Simulation summary

Q: What does BLYP give for tetragonal BaAl2TiO6 (P4/mmm, No. 123)?
A: The harmonic mean of the directional hole effective masses is 1.734 m0.

Task: estimate the MACE-MPA-0 (machine-learned potential) result for trigonal AuBiTe2 (P3m1, No. 156).
Answer: E_f 0.0 eV/atom

Q: What does PET-OMat-S (machine-learned potential) give for cubic Mg3CdSe4 (P-43m, No. 215)?
A: The average volume per atom is 28 A^3/atom.

Task: estimate the LDA result for orthorhombic In2TeS (Ama2, No. 40) (under an applied pressure of 6 GPa).
Answer: longest In bond length in the first coordination shell 3.998 Å and ΔV/V -13.25 %

Task: estimate the PBE result for tetragonal MoGeSi (I4mm, No. 107) ((001) plane strained biaxially by -2%).
Answer: average DOS within approximately ±0.2 eV of the Fermi level 0.165 states/eV per atom, mean Fermi velocity ⟨vF⟩ 4.373 10⁵ m/s, energy difference ΔE with respect to the unstrained lattice 15.80 meV per atom and ⟨σ∥⟩ (tension positive) -8.969 GPa

Q: What does PBEsol give for hexagonal LaCu2 (P6/mmm, No. 191)?
A: The mass density is 7.437 g/cc, the average nearest-neighbor distance is 2.681 Å, the lattice parameter a is 4.282 Å, the cell parameter along the c axis is 3.740 Å and the ⟨d⟩ from the Cu site to its 3 NNs is 2.472 Å.
As measured, LaCu2 (P6/mmm) has a = 4.345, c = 3.819 Å (diffraction).

Task: estimate the LDA+U result for orthorhombic Na2FeO3 (Cmc21, No. 36) ((001) plane strained biaxially by +0.5%).
Answer: average volume per atom 13 A^3/atom

Task: estimate the PBEsol result for monoclinic Sc3InGa2N6 (Cm, No. 8).
Answer: average volume per atom 11 A^3/atom

Q: What does LDA give for cubic TlCl (Pm-3m, No. 221)?
A: The calculated direct band gap is 1.496 eV.
In experiments on it, the smallest direct gap is 3.42 eV.

Q: What does Tersoff (force field) give for orthorhombic GeSi3 (Pmn21, No. 31) ((001) plane strained biaxially by -0.75%)?
A: The lowest optical phonon frequency at Γ (imaginary shown as negative) is 134.6 cm⁻¹.

Task: estimate the PBE+D3(BJ) result for tetragonal Sn5CdO6 (P4mm, No. 99) (in the Sn5ZnO6 lattice).
Answer: calculated energy band gap 0.0 eV

Q: What does PBEsol give for In4Al2P5As (Pmm2) (on the lattice of Ga4Al2P5As) (remark: without LO-TO splitting)?
A: The highest-frequency Γ mode without LO–TO splitting is 512 cm⁻¹.

Q: What does PET-MAD-S 1.6 (machine-learned potential) give for tetragonal Sn2Ge3Se4Te (I4mm, No. 107)?
A: The lowest optical phonon frequency at Γ (imaginary shown as negative) is -109.5 cm⁻¹.

Q: What does PET-OMat-S (machine-learned potential) give for orthorhombic Hf3NbSi8 (C222, No. 21)?
A: The E_f is -0.5 eV/atom.

Task: estimate the MACE-MPA-0 (machine-learned potential) result for monoclinic Nb3MoSi4 (Pm, No. 6).
Answer: average volume per atom 15 A^3/atom

Q: What does r2SCAN+rVV10 give for trigonal Mo3ReS4Se4 (P3m1, No. 156) (ε_biax = -2.25% in the (0001) plane, all other strains zero)?
A: The calculated energy band gap is 0.0 eV.

Task: estimate the rVV10 result for ZnWO4 (I41/a).
Answer: calculated direct band gap 2.139 eV

Task: estimate the PBE result for tetragonal MgHf11Si8 (P4/m, No. 83).
Answer: E_f -0.7 eV/atom

Task: estimate the r2SCAN result for trigonal Zr2Si3C3Sn2 (P3m1, No. 156) (under an applied pressure of 2 GPa).
Answer: average volume per atom 16 A^3/atom

Task: estimate the r2SCAN result for monoclinic HfNbN2 (C2, No. 5).
Answer: average DOS within approximately ±0.4 eV of the Fermi level 0.317 states/eV per atom

Task: estimate the optB86b-vdW result for hexagonal W2Se3Te (P-6m2, No. 187) (P3m1-type order, 15% pairs of dissimilar atoms) (remark: doubtful: it includes the strain energy of another functional's geometry).
Answer: E − E(P-3m1 order, 20% unlike pairs) -0.113 meV per atom

Q: What does PBEsol give for BaPbZr2O6 (Fm-3m)?
A: The bulk modulus K is 166 GPa.

Q: What does MACE-MPA-0 (machine-learned potential) give for monoclinic Zn4S3O (Cm, No. 8)?
A: The average volume per atom is 18 A^3/atom.

Q: What does PBEsol give for orthorhombic TaW (Cmmm, No. 65)?
A: The average DOS within approximately ±0.2 eV of the Fermi level is 0.716 states/eV per atom and the mean Fermi velocity ⟨vF⟩ is 6.618 10⁵ m/s.